Computed values

Crystal  Space group  Case  Functional  Remark  Result  experiment
In2AlGaSe4  C2  -  PBEsol+D3  doubtful: it relaxed to a cell whose proportions differ from the given one's by over 8%  volume 23.9 Å³ per atom  -
Fe1 Mn4  I4/m, no. 87  -  TM  not the ground state; doubtful  volume 10.4 Å³ per atom  -
Br3 Ca1 In1  Cmcm, no. 63  -  DFT (PBEsol)  -  lowest optical phonon at the zone centre (negative if imaginary) 24.43 cm⁻¹; mean electronic relative permittivity 4.435; long-wavelength refractive index (mean over directions) 2.106  -
Sc3Zr  Pm-3m  -  rev-vdW-DF2  -  energy of formation 0.03 eV per atom  -
As1 Mg1 Sb1  Pna2$_{1}$, no. 33  -  DFT (LDA)  doubtful: it includes the strain energy of another functional's geometry  energy of formation -0.16 eV per atom  -
C1 Hf3 O2  Immm, no. 71  on the lattice of Hf3CN2  DFT (r2SCAN)  without LO-TO splitting  top optical phonon 708 cm⁻¹  -
ordered TiS$_{0.5}$Se$_{0.5}$Te  P3m1, no. 156  -  r2SCAN+rVV10  -  calculated band gap 0.00 eV  -
LaSc2Zn  P4mm  -  DFT (r2SCAN)  -  density of states within about 0.2 eV of the Fermi level 1.385 states/eV per atom; mean Fermi velocity 1.841 10⁵ m/s; Drude plasma energy (mean over directions) 2.680 eV; Drude plasma energy (in the basal plane) 2.883 eV; Drude plasma energy (along c) 2.219 eV; resistivity times mean free path, ρλ (mean over directions) 17.39 10⁻¹⁶ Ω m²  -
Ag1 Al1 S1 Se1  I2$_{1}$2$_{1}$2$_{1}$, no. 24  -  SG4  -  energy of formation -0.60 eV per atom  -
B3N2As  P3m1  at 8 GPa  TASK  -  density of states within about 0.2 eV of the Fermi level 0.069 states/eV per atom  -
PtPd  P-6m2  -  PET-MAD-S 1.6 (machine-learned potential)  -  volume 15.2 Å³ per atom  -
ScInPbCl6  P312  on the lattice of ScInPbBr6  PET-OMat-S (machine-learned potential)  without LO-TO splitting  top optical phonon 240 cm⁻¹  -
ordered Cs$_{0.5}$K$_{0.5}$SbS$_{0.5}$Se$_{1.5}$  P1, no. 1  -  LAK  -  energy of formation -0.81 eV per atom  -
MnCu4In  F-43m  -  r2SCAN+rVV10  -  volume 13.6 Å³ per atom  -
P1 Rb1 Se3  Immm, no. 71  -  PET-OMat-S (machine-learned potential)  -  volume 34.1 Å³ per atom  P1 Rb1 Se3 (P3121): volume = 29.22 Å³/atom (100 K, diffraction)
Ag2 Ge1 Hg1 S2 Se1 Te1  P1, no. 1  -  hybrid DFT (HSE06)  -  calculated smallest direct gap 0.758 eV  -
ordered LaSc$_{2}$In$_{1.5}$Ga$_{1.5}$  I4/mmm, no. 139  -  PET-OMat-S (machine-learned potential)  -  energy of formation -0.49 eV per atom  -
Na3ScP2O8  C2/m  -  DFT (PBEsol)  -  hole mass (harmonic mean over directions) 2.940 m_e; shear modulus (Hill average) 40.50 GPa; Young's modulus (Hill average) 102.8 GPa; Poisson's ratio (Hill average) 0.270; longitudinal speed of sound in a polycrystal 6.496 km/s  -
Ag1 Al3 Ti4  I4/mmm, no. 139  -  EAM (force field)  -  transverse speed of sound in a polycrystal 2.208 km/s; elastic Debye temperature 284.1 K  -
Au3 V1  Pm$\bar{3}$m, no. 221  -  SevenNet-l3i5 (machine-learned potential)  -  energy of formation 0.14 eV per atom  -
ScTaAu8  P4/m  -  DFT (PBEsol)  -  transverse speed of sound in a polycrystal 1.699 km/s; elastic Debye temperature 221.6 K  -
Ag1 Hg2 In1 S4  I$\bar{4}$2m, no. 121  +3% uniaxial strain along [001]  DFT (r2SCAN)  -  mean transverse strain -1.293 %  -
Ba2 O6 Ta1 Tl1  Fm$\bar{3}$m, no. 225  -  r2SCAN+D3(BJ)-ATM  -  lowest optical phonon at the zone centre (negative if imaginary) -87.82 cm⁻¹; mean electronic relative permittivity 4.823; long-wavelength refractive index (mean over directions) 2.196; birefringence (extraordinary less ordinary index) 0.000  -
Sc3As2S  Immm  -  MS0  -  calculated band gap 0.00 eV  -
Ru2 V3 W1  P4/mmm, no. 123  -  DFT (r2SCAN)  -  resistivity at 300 K 61.4 μΩ cm  -
ordered HfGeSe$_{0.5}$S$_{0.5}$  P4mm, no. 99  -  DFT (PBEsol)  -  highest zone-centre vibration of the computed cell 272.9 cm⁻¹; energy of mixing from HfGeSe and HfGeS in the P4/nmm structure 13.05 meV/atom  -
Al2 C1 O1  P$\bar{4}$m2, no. 115  -  TASK  -  hole mass (harmonic mean over directions) 0.706 m_e  -
Al1 As3 B1 In1  Pmn2$_{1}$, no. 31  -  DFT (r2SCAN)  -  bulk modulus 79 GPa  -
S4 Sc3  I4/mmm, no. 139  -  vdW-DF2  -  volume 21.1 Å³ per atom  -
Al2 Cu1 Ir1  P$\bar{6}$m2, no. 187  on the lattice of NiCuAl2  hybrid DFT (HSE06)  -  calculated band gap 0.00 eV  -
Hf1 I6 V1  C2/m, no. 12  -0.75% biaxial strain in the (0001) plane  rVV10  -  net moment 0.00 μB per atom  -
N1 W1 Zr2  P6$_{3}$/mmc, no. 194  -  DFT (r2SCAN)  -  density of states within about 0.2 eV of the Fermi level 0.701 states/eV per atom  -